Simulation summary

| formula | symmetry | case | method | remark | result | measured |
|---|---|---|---|---|---|---|
| triclinic O2Si | P1 | - | HSE06+BSE | - | binding energy of the lowest direct exciton 1.697 eV; refractive index at 589 nm with excitons 1.534 | O2Si (α-cristobalite): refractive index 1.484 (single value); O2Si (α-quartz, P3121): exciton binding energy 0.6 eV (single crystal, approximate, absorption edge minus first exciton peak) |
| SrInSnH | P3m1 | - | HSE06 | - | volume 24.8 Å³/atom | - |
| triclinic AgF6Ti | P-1 | (001) plane strained biaxially by +1% | HISS | - | net moment 0.12 μB/atom | - |
| CaNiGeSi2 | I4mm | - | PBEsol | - | elastic constant C33 175.0 GPa; elastic constant C44 58.81 GPa; Poisson's ratio (Hill average) 0.284; longitudinal speed of sound in a polycrystal 6.005 km/s; transverse speed of sound in a polycrystal 3.298 km/s; elastic Debye temperature 431.1 K | - |
| InGa3Al3N7 | R3m | - | HSE06 | - | calculated smallest direct gap 2.085 eV | - |
| Ag2Te2Se | C2/m | - | optB88-vdW | - | bulk modulus 51 GPa | - |
| tetragonal AsCdLaO | P4/nmm | - | r2SCAN | - | hole mass (harmonic mean over directions) 0.358 m_e | - |
| β-MoB | Cmcm | +1% biaxial strain in the (010) plane, other dimensions held | HSE06 | - | density of states within about 0.2 eV of the Fermi level 0.343 states/eV per atom; mean Fermi velocity 7.363 10⁵ m/s; energy relative to the unstrained cell 4.815 meV/atom; mean in-plane stress, positive in tension 7.574 GPa | - |
| hexagonal Ba3O9SrTa2 | P6_3/m | - | LDA | doubtful: it includes the strain energy of another functional's geometry | energy of formation -3.32 eV/atom | - |
| tetragonal AgAlSe2 | P-4m2 | - | MACE-MPA-0+D3(BJ) (machine-learned potential) | - | volume 24.2 Å³/atom | AgAlSe2 (I-42d): volume 23.83 Å³/atom (diffraction) |
| tetragonal AgK5O2S | P4/mmm | lattice parameters set to K5AuO2S values | SCAN+rVV10 | - | calculated smallest direct gap 1.923 eV | - |
| trigonal CoNi3Pt2 | P3m1 | - | PBEsol | - | net moment 0.71 μB/atom | - |